Calculated properties

formula, space group, case, theory, remark, result, expt.
Ca3Ga2N4, No. 12, at 600 K, r²SCAN, -, "phonon thermal conductivity along the a axis 4.0 W m-1 K-1; lattice thermal conductivity along [010] 5.7 W m-1 K-1; κ_L,c 4.2 W m-1 K-1", -
SrV2O5, No. 59, at 600 K, r2SCAN+U, -, "phonon thermal conductivity along the a axis 5.0 W m-1 K-1; lattice thermal conductivity along [010] 3.9 W m-1 K-1; κ_L,c 2.4 W m-1 K-1", -
La3FeInS7, No. 173, at 300 K, r²SCAN, -, "lattice thermal conductivity (k_L) 0.85 W m-1 K-1; κ_L (isotopically pure) 0.86 W m-1 K-1; lattice thermal conductivity at a crystallite size of 100 nm 0.72 W m-1 K-1; thermal diffusivity of the lattice 0.52 mm²/s; C_V/V 1.63 MJ/(m³ K); anharmonic linewidth/frequency (heat-capacity-weighted, %) 5.6", -
La2CuZnAs2O2, P-4m2, at 600 K, r²SCAN, "metallic, and in good metals electrons carry most of the heat; the lattice part leaves out scattering by electrons, so may be too high", "lattice thermal conductivity (k_L) 2.3 W m-1 K-1; κ_L (isotopically pure) 2.4 W m-1 K-1; lattice thermal conductivity at a crystallite size of 100 nm 1.9 W m-1 K-1; thermal diffusivity of the lattice 1.1 mm²/s; C_V/V 2.17 MJ/(m³ K); anharmonic linewidth/frequency (heat-capacity-weighted, %) 6.3", -
NaFePO4, Pnma, at 600 K, r2SCAN+U, -, "lattice thermal conductivity (k_L) 2.0 W m-1 K-1; κ_L (isotopically pure) 2.1 W m-1 K-1; lattice thermal conductivity at a crystallite size of 100 nm 1.9 W m-1 K-1; thermal diffusivity of the lattice 0.64 mm²/s; C_V/V 3.21 MJ/(m³ K); anharmonic linewidth/frequency (heat-capacity-weighted, %) 5.4", -
Cs2Au2SnS4, No. 70, at 300 K, r2SCAN+rVV10, -, "lattice thermal conductivity (k_L) 0.71 W m-1 K-1; κ_L (isotopically pure) 0.72 W m-1 K-1; lattice thermal conductivity at a crystallite size of 100 nm 0.59 W m-1 K-1; thermal diffusivity of the lattice 0.54 mm²/s; C_V/V 1.31 MJ/(m³ K); anharmonic linewidth/frequency (heat-capacity-weighted, %) 2.6", -
SrCa2WN4, No. 61, at 600 K, r²SCAN, -, "phonon thermal conductivity along the a axis 1.4 W m-1 K-1; lattice thermal conductivity along [010] 1.1 W m-1 K-1; κ_L,c 1.4 W m-1 K-1", -
MnScAlS4, No. 74, at 600 K, r²SCAN, -, "lattice thermal conductivity (k_L) 3.0 W m-1 K-1; κ_L (isotopically pure) 3.0 W m-1 K-1; lattice thermal conductivity at a crystallite size of 100 nm 2.0 W m-1 K-1; thermal diffusivity of the lattice 1.5 mm²/s; C_V/V 2.02 MJ/(m³ K); anharmonic linewidth/frequency (heat-capacity-weighted, %) 4.8", -
Zr2Pt2InSb, No. 122, at 300 K, r²SCAN, -, "phonon thermal conductivity along the a axis 13 W m-1 K-1; lattice thermal conductivity along [010] 13 W m-1 K-1; κ_L,c 12 W m-1 K-1", -
CdI2-type CoO2, -, at 600 K, r2SCAN+U+rVV10, -, "lattice thermal conductivity (k_L) 63 W m-1 K-1; κ_L (isotopically pure) 63 W m-1 K-1; lattice thermal conductivity at a crystallite size of 100 nm 40 W m-1 K-1; thermal diffusivity of the lattice 17 mm²/s; C_V/V 3.77 MJ/(m³ K); anharmonic linewidth/frequency (heat-capacity-weighted, %) 0.71", -
Sr2ZnCoO2Se2, No. 156, at 300 K, r²SCAN, -, "lattice thermal conductivity (k_L) 5.4 W m-1 K-1; κ_L (isotopically pure) 5.5 W m-1 K-1; lattice thermal conductivity at a crystallite size of 100 nm 4.0 W m-1 K-1; thermal diffusivity of the lattice 3.0 mm²/s; C_V/V 1.84 MJ/(m³ K); anharmonic linewidth/frequency (heat-capacity-weighted, %) 1.2", -
BaSi2B2O8, Pnma, at 600 K, r²SCAN, -, "phonon thermal conductivity along the a axis 2.2 W m-1 K-1; lattice thermal conductivity along [010] 3.6 W m-1 K-1; κ_L,c 2.5 W m-1 K-1", -
CaIr2P2, No. 154, at 300 K, r²SCAN, -, "phonon thermal conductivity along the a axis 4.0 W m-1 K-1; lattice thermal conductivity along [010] 4.0 W m-1 K-1; κ_L,c 6.6 W m-1 K-1", -
BaSr2In6O12, No. 174, at 300 K, r²SCAN, -, "lattice thermal conductivity (k_L) 4.8 W m-1 K-1; κ_L (isotopically pure) 4.8 W m-1 K-1; lattice thermal conductivity at a crystallite size of 100 nm 3.4 W m-1 K-1; thermal diffusivity of the lattice 1.9 mm²/s; C_V/V 2.52 MJ/(m³ K); anharmonic linewidth/frequency (heat-capacity-weighted, %) 2.5", -
La15GdO24, C2, at 300 K, r²SCAN, -, "lattice thermal conductivity (k_L) 6.1 W m-1 K-1; κ_L (isotopically pure) 6.1 W m-1 K-1; lattice thermal conductivity at a crystallite size of 100 nm 3.5 W m-1 K-1; thermal diffusivity of the lattice 3.1 mm²/s; C_V/V 1.97 MJ/(m³ K); anharmonic linewidth/frequency (heat-capacity-weighted, %) 2.3", -
SrAl4Sb2O12, No. 87, at 600 K, r²SCAN, -, "lattice thermal conductivity (k_L) 3.1 W m-1 K-1; κ_L (isotopically pure) 3.1 W m-1 K-1; lattice thermal conductivity at a crystallite size of 100 nm 2.7 W m-1 K-1; thermal diffusivity of the lattice 0.93 mm²/s; C_V/V 3.36 MJ/(m³ K); anharmonic linewidth/frequency (heat-capacity-weighted, %) 2.6", -
2H-CuCrO2, -, at 300 K, r2SCAN+U, -, "phonon thermal conductivity along the a axis 64 W m-1 K-1; lattice thermal conductivity along [010] 64 W m-1 K-1; κ_L,c 88 W m-1 K-1", "CuCrO2 (R-3m): thermal conductivity 5.5 W/(m K) (polycrystal, 300 K)"
BaRuIrO6, P312, at 300 K, r²SCAN, -, "phonon thermal conductivity along the a axis 6.6 W m-1 K-1; lattice thermal conductivity along [010] 6.6 W m-1 K-1; κ_L,c 2.6 W m-1 K-1", -
ordered Mg0.75Zn0.25S, No. 215, at 600 K, r²SCAN, -, "lattice thermal conductivity (k_L) 8.0 W m-1 K-1; κ_L (isotopically pure) 8.2 W m-1 K-1; lattice thermal conductivity at a crystallite size of 100 nm 5.2 W m-1 K-1; thermal diffusivity of the lattice 4.4 mm²/s; C_V/V 1.83 MJ/(m³ K); anharmonic linewidth/frequency (heat-capacity-weighted, %) 2.1", -
CuPN2, No. 122, at 600 K, r²SCAN, -, "phonon thermal conductivity along the a axis 5.7 W m-1 K-1; lattice thermal conductivity along [010] 5.7 W m-1 K-1; κ_L,c 7.5 W m-1 K-1", -
TaOF3, No. 63, at 300 K, r2SCAN+rVV10, -, "phonon thermal conductivity along the a axis 1.3 W m-1 K-1; lattice thermal conductivity along [010] 7.1 W m-1 K-1; κ_L,c 9.2 W m-1 K-1", -
YWN3, No. 161, at 600 K, r²SCAN, -, "phonon thermal conductivity along the a axis 4.4 W m-1 K-1; lattice thermal conductivity along [010] 4.4 W m-1 K-1; κ_L,c 3.4 W m-1 K-1", -
Y2AgAuO4, P-6m2, at 600 K, r²SCAN, -, "lattice thermal conductivity (k_L) 5.5 W m-1 K-1; κ_L (isotopically pure) 5.5 W m-1 K-1; lattice thermal conductivity at a crystallite size of 100 nm 4.1 W m-1 K-1; thermal diffusivity of the lattice 2.3 mm²/s; C_V/V 2.38 MJ/(m³ K); anharmonic linewidth/frequency (heat-capacity-weighted, %) 3.8", -
half-Heusler YPdBi, -, at 300 K, r²SCAN, -, "lattice thermal conductivity (k_L) 6.1 W m-1 K-1; κ_L (isotopically pure) 6.1 W m-1 K-1; lattice thermal conductivity at a crystallite size of 100 nm 3.7 W m-1 K-1; thermal diffusivity of the lattice 3.7 mm²/s; C_V/V 1.62 MJ/(m³ K); anharmonic linewidth/frequency (heat-capacity-weighted, %) 0.80", -